Task: estimate the MACE-MPA-0 (machine-learned potential) result for In2Ga2P3Sb (Amm2).
Answer: Debye temperature from elastic constants 273.6 K

Q: What does GGA-PBEsol give for TiSi2O6 (C2)?
A: The cell volume per atom is 15 A^3/atom.

Task: estimate the GGA-PBEsol result for PtPd2NiSi4 (Pm).
Answer: cell volume per atom 14 A^3/atom

Task: estimate the LDA result for SiCO4 (P21).
Answer: cell volume per atom 10 A^3/atom

Task: estimate the MACE-MPA-0 (machine-learned potential) result for ScNbO4 (P-4m2) (under an applied pressure of 16 GPa) (remark: without LO-TO splitting).
Answer: highest optical phonon frequency at Γ 687 1/cm

Q: What does LDA give for NiWO4 (Cmmm) (ferromagnetic)?
A: The density of electronic states g(E) within roughly 0.4 eV on either side of the Fermi level is 0.407 states/eV per atom, the electron spin polarization in an energy window around EF is 0.52 % and the maximum local spin moment is 1.004 Bohr magnetons.
Experimentally, NiWO4 (P2/c) has an ordered moment of 2.25 μB (for Ni, by neutron diffraction, on a single crystal).

Task: estimate the GGA-PBE result for ZrTi3O8 (Cm) (at 20 GPa).
Answer: hole conductivity effective mass (directional harmonic mean) 0.852 mₑ

Q: What does GGA-PBE give for Pt7Cu (Fm-3m)?
A: The density of electronic states g(E) within roughly 0.2 eV on either side of the Fermi level is 1.278 states/eV per atom.

Q: What does GGA-PBEsol give for rock-salt TiC (under an applied pressure of 2.5 GPa)?
A: The cell volume per atom is 10 A^3/atom.
As measured, TiC (Fm-3m) at ambient pressure has a volume of 10.13 Å³/atom (diffraction).

Q: What does PET-OMAD-S (machine-learned potential) give for wurtzite InN (P63mc) (remark: without LO-TO splitting)?
A: The highest optical phonon frequency at Γ is 555 1/cm.
Experiment gives InN (F-43m) a highest zone-centre phonon of 457 cm⁻¹ (film, Raman scattering).

Q: What does GGA-PBE give for Hf3ZrO8 (P-4m2) (under biaxial strain of +1.6% in the (110) plane, other dimensions fixed)?
A: The electron band mass is 1.03 mₑ.

Q: What does HSE06 give for 2H-GaSb?
A: The calculated Eg is 0.4 eV.
When GaSb (P63mc) is measured, the band gap is 0.84 eV (nanostructure, monochromated valence EELS onset).

Q: What does GGA-PBEsol give for Li2ScInO4 (I-4m2)?
A: The lowest optical phonon frequency at Γ (imaginary shown as negative) is 129.5 1/cm.

Task: estimate the LDA result for a sheet of TaS2.
Answer: lowest optical phonon frequency at Γ (imaginary shown as negative) 230.4 1/cm

Task: estimate the GGA-PBEsol result for hexagonal FeGe (P6/mmm) (spins alternating (0001) planes).
Answer: total magnetic moment per atom 0.0 Bohr magnetons per atom
As measured, FeGe (P213) has a net moment of 0.5 μB/atom (on a bulk sample).

Q: What does PBE+U give for LaMn4Co3O12 (Im-3)?
A: The maximum local spin moment is 3.760 Bohr magnetons.